First-principles data

Q: What does r2SCAN give for La₂SbH₃ in No. 12?
A: The shear modulus μ is 34 GPa and the Young modulus is 87 GPa.

Q: What does r2SCAN give for Lu15YV16O64 in I-4m2?
A: The mass density is 6.16 g/cc, the formation energy ΔE_cp relative to the most competing phases is 0 meV/atom and the cohesive energy E_c is 6.64 eV per atom.

Q: What does r2SCAN give for a neutral O vacancy in Ca3Al2O6 in R3c?
A: The M_tot(with vacancy) − M_tot(pristine) is 0.00 Bohr magnetons.

Q: What does r²SCANh give for Zn₈Sn₁₅GeO₄₀ in No. 8?
A: The computed electronic band gap is 2.61 eV.

Q: What does r2SCAN give for Ti5C3As2 in R-3m?
A: The bulk modulus K is 194 GPa.

Q: What does r²SCAN+rVV10 give for AgCdSb (silver cadmium antimonide) in No. 216?
A: The formation energy from the elements is 0.01 eV per atom.

Task: estimate the r2SCAN result for intermetallic Ir₃Cu in No. 123.
Answer: mass density 19.55 g/cc, formation energy ΔE_cp relative to the most competing phases 63 meV/atom, cohesive energy E_c 6.23 eV per atom and electronic density of states at the Fermi level N(E_F) 0.65 per eV per atom

Q: What does r2SCAN give for PdSbTe in No. 198?
A: The bulk modulus K is 85 GPa.

Task: estimate the r²SCAN+rVV10 result for Sr₃Al₂O₆ (strontium aluminum oxide) in No. 4.
Answer: mean atomic volume 16.9 Å^3/atom

Q: What does HSE06 give for tetragonal TlInSe₂?
A: The computed electronic band gap is 1.24 eV.
Experiment gives it a band gap of 1.1 eV.

Task: estimate the HSE06 result for Ca₃Fe₄V₆O₂₄ (calcium iron vanadium oxide) in No. 2.
Answer: computed minimum direct energy gap 3.78 eV

Q: What does HSE06 give for Na₂PdF₅ (sodium palladium fluoride) in No. 14?
A: The computed minimum direct energy gap is 3.19 eV and the computed SOC-corrected band gap is 3.01 eV.

Q: What does RPBE give for a (001)-oriented surface of ZrFe₅Si₃ (zirconium iron silicide) in No. 123?
A: The ΔE_O (RPBE) is -1.204 eV.

Task: estimate the r²SCAN+rVV10 result for NdScO₃ (neodymium scandium oxide) in No. 62.
Answer: mean atomic volume 12.9 Å^3/atom
Experimentally, it has a volume of 12.91 Å³/atom (diffraction).

Task: estimate the r²SCAN (on a learned potential's structures, which DFT didn't relax again where its forces were small, with any size correction from that potential's own relaxations) result for HfVO4 in P2/c (ion: O, by: vacancy, directions: 1) (remark: here with no correction for the supercell's size).
Answer: E_m(V_O) along the lowest-barrier path 0.86 eV

Q: What does r2SCAN give for CuBe2GaS4 in I-42m?
A: The mass density is 3.53 g/cc, the formation energy ΔE_cp relative to the most competing phases is 27 meV/atom and the cohesive energy E_c is 4.21 eV per atom.